{"compound": "Al2SSe2", "space_group": "Imm2", "method": "r2SCAN", "transverse speed of sound in a polycrystal [km/s]": 2.581, "elastic Debye temperature [K]": 293.5}
{"compound": "AgSn", "space_group": "Amm2", "method": "r2SCAN", "calculated band gap [eV]": 0.00}
{"compound": "CdAlAsS", "space_group": "R3m", "method": "TASK", "electron effective mass [electron masses]": 0.21}
{"compound": "Ti4InSiC2", "space_group": "P-6m2", "method": "r2SCAN", "formation energy [eV per atom]": -0.86}
{"compound": "BeCu2Br2Cl2", "space_group": "Fmm2", "method": "GFN1-xTB (tight binding)", "transverse speed of sound in a polycrystal [km/s]": 1.649, "elastic Debye temperature [K]": 193.1}
{"compound": "delafossite PdCoO2", "space_group": "R-3m", "system": "+2.4% shear strain between [11-20] and [0001]", "method": "HSE06", "density of states within about 0.2 eV of the Fermi level [states/eV per atom]": 0.078}
{"compound": "CaSc2SnO6", "space_group": "R3", "method": "SevenNet-0 (machine-learned potential)", "formation energy [eV per atom]": -2.91}
{"compound": "BaMgTl2Cl6", "space_group": "R-3", "method": "r2SCAN+rVV10+SOC", "calculated smallest direct gap [eV]": 4.124}
{"compound": "O3-LiCrO2", "method": "SOGGA11", "volume [Å³ per atom]": 8.6, "expt.": "volume = 8.76 Å³/atom (diffraction)"}
{"compound": "MgCu2SiS4", "space_group": "I-42m", "method": "r2SCAN", "static dielectric constant": 8.2}
{"compound": "NaAgF2", "space_group": "P2_1/m", "system": "ε_[100] = +1%, uniaxial", "method": "r2SCAN", "energy relative to the unstrained cell [meV/atom]": 0.264, "uniaxial stress, positive in tension [GPa]": 0.621}
{"compound": "ordered W0.625Mo0.375", "space_group": "Im-3m", "method": "PBEsol", "calculated band gap [eV]": 0.00}